First-principles data

MgLa2Pt3Sn4 (P-4m2, tetragonal), neutral magnesium on the tin site (site 3 of 3), 30-atom supercell, elemental reference states
functional: PBEsol
formation energy: 1.26 eV

Nb4AlB (P4/mcc), (101) surface, 3.9 Å film
functional: HSE06
remark: doubtful: it includes the strain energy of another functional's geometry
surface energy: 2.57 J/m2

Sc5RhIn4(101) (P4/mmm, tetragonal), t_film = 12.5 Å
functional: PBEsol
remark: doubtful
magnetic moment: 0.02 μB/atom

corundum-type V2O3 (R-3c, rhombohedral), phosphorus replacing oxygen, 1 in every 24 substituted
functional: GAM
remark: doubtful: it includes the strain energy of another functional's geometry
substitution energy: 5.76 eV

Ta4GaAlC2 (P-6m2), P substituting for C, 1 in 8
functional: MACE-MPA-0 (machine-learned potential)
substitution energy: 1.78 eV

ordered Cd0.75Zn0.25O (Cmmm, orthorhombic), neutral zinc on the cadmium site (site 1 of 2), calculated in a cell of 32 atoms
functional: HSE06
calculated widest gap near the Fermi level: 1.058 eV
calculated gap between filled and empty levels: 1.058 eV
experimental value: undoped Cd0.75Zn0.25O (alloy, Fm-3m): optical gap 2.8 eV

NbAu6Ni (P4/mmm, tetragonal)
functional: MS-B86bl
calculated band gap: 0.00 eV

KNaNbOF5(100) (P4/nmm, tetragonal), t_film = 6.0 Å
functional: HSE06
calculated smallest direct gap: 6.679 eV

Na3InP2O8 (C2/m), Si substituting for P, 1 in 8
functional: evGW0@r2SCAN
calculated gap between filled and empty levels: 3.317 eV

BaIrSnGe (P4/nmm), (100) surface, 6.3 Å film
functional: r²SCAN
mean distance to the nearest neighbour: 2.761 Å
distance between the film's outermost nuclei: 5.501 Å
shortest distance between two atoms: 2.408 Å

Ba2Sc2O5 (Cm, monoclinic), nitrogen replacing oxygen (4-fold site), 1 in every 20 substituted
functional: PBEsol
net spin moment of the cell: 1 μB
largest spin moment on one atom: 0.588 μB

PtNi3Si4 (P2_1/m, monoclinic), zinc replacing silicon (next to 6 Ni and 2 Si), 1 in every 16 substituted
functional: vdW-DF-cx
density of states within about 0.4 eV of the Fermi level: 0.271 states/eV per atom

Sc4Pt2Ag (R-3m, rhombohedral)
functional: PBEsol
bulk modulus: 111 GPa

YNi4P2 (P4_2/mnm, tetragonal)
functional: PBEsol
volume: 12.5 Å³/atom

NiSb2(001) (Pa-3, cubic), t_film = 9.3 Å
functional: SevenNet-0 (machine-learned potential)
surface energy: 0.50 J/m2

GaAl2BN4(100) (I-4, tetragonal), t_film = 8.5 Å
functional: r2SCAN+D3(BJ)-ATM
remark: doubtful: the gap is so narrow that the bands may be crossed or inverted
calculated band gap: 0.09 eV